Ca₂AgCuP₂ in P6̄m2
functional: HSE06
calculated band gap: 0.7 eV

AgGaSSe in I212121, on the lattice of AgInSSe
functional: WC
calculated band gap: 0.4 eV
measured: AgGaSSe (alloy, I-42d): band gap = 2.33 eV (nanostructure, UV-vis absorption edge extrapolation)

MgInAlSe₄ in I4̄
functional: HSE06
calculated band gap: 2.8 eV

ZnS in P3m1, +2% biaxial strain in the (10-10) plane, other dimensions held
functional: HSE06
calculated band gap: 3.0 eV
measured: unstrained ZnS (β, zincblende, F-43m): band gap = 3.84 eV

AgSnGaF6 in P3
functional: HSE06
calculated band gap: 5.1 eV

Sn₂STe in Pmn2₁
functional: HSE06
calculated band gap: 0.8 eV

Na₂CdSnTe₄ in I4̄, in the Na₂ZnSnTe₄ lattice
functional: AM05+U
calculated band gap: 1.2 eV

BaCaF₂ in C2/m
functional: HSE06
calculated band gap: 0.0 eV

Ba2CaO3 in Immm
functional: HSE06
calculated band gap: 3.5 eV

TlCu₃O₂ in P3̄m1
functional: PBE0-1/3
calculated band gap: 2.6 eV

Ti₃Mo₅ in C2
functional: HSE06
calculated band gap: 0.0 eV

ScInN₂ in C2/m, uniaxially strained by +2.4% along [001]
functional: DD-RSH-CAM
calculated band gap: 2.4 eV

Ti₃Pt₂PdCu₂Al in Amm2
functional: LDA
calculated band gap: 0.0 eV

pyrophyllite dehydroxylate (Al₂Si₄O₁₁)
functional: HSE06+D3(BJ)
calculated band gap: 6.2 eV

wurtzite InAs, uniaxially strained by +2% along [112̄0]
functional: HISS
calculated band gap: 0.8 eV
measured: InAs (wurtzite, P63mc): band gap = 0.48 eV (nanostructure, 10 K, polarized photocurrent spectroscopy)

Ba₃ZnO₄ in Cmmm
functional: evGW@r2SCAN
calculated band gap: 3.1 eV

Lu2Sc2S3O4 in Amm2
functional: B1WC
calculated band gap: 3.0 eV

Ag₂ZnF₄ in I4̄
functional: HISS+SOC
calculated band gap: 4.1 eV

HfSe₃ in P2₁/m, (001) plane strained biaxially by -1.5%, remaining dimensions unchanged
functional: HISS
calculated band gap: 1.0 eV
measured: unstrained HfSe3 (ZrSe3 type, P21/m): optical gap = 1.02 eV (diffuse reflectance spectroscopy)

NaCu₂Ag₃Cl₆ in C2
functional: HSE06
calculated band gap: 2.4 eV

BaAl₂SiSe₆ in P1, (010) plane strained biaxially by +2.4%, remaining dimensions unchanged
functional: HSE06
calculated band gap: 3.5 eV

Hf₂VMo₂ in R3̄m
functional: HSE06
calculated band gap: 0.0 eV

AlTe in R3̄m
functional: DD-r2SCANH
calculated band gap: 1.8 eV

Sr₂SiO₄ in I4/mmm
functional: r2SCAN
calculated band gap: 4.7 eV

ZnSnP2 in P-4m2
functional: CAM-B3LYP
calculated band gap: 3.8 eV
measured: ZnSnP2 (I-42d): band gap = 1.66 eV (298 K, direct)

post-perovskite CaPtO₃
functional: MGGAC
calculated band gap: 2.1 eV

WAu₃ in Pmmm, in the WPt₃ lattice
functional: HSE06
calculated band gap: 0.0 eV

Al₃BNP₃ in Cm, under 4 GPa
functional: DD-r2SCANH
calculated band gap: 1.0 eV

Rh₂Sn₃Ge in Fmm2, in the Rh₂InSn₃ lattice
functional: r2SCAN
calculated band gap: 0.0 eV

MgCd₃S₂Te₂ in Pm
functional: HSE06
calculated band gap: 1.5 eV

BSe in R3m
functional: DD-r2SCANH
calculated band gap: 2.9 eV

HfPd₂Si in P6₃/mmc
functional: HSE06
calculated band gap: 0.0 eV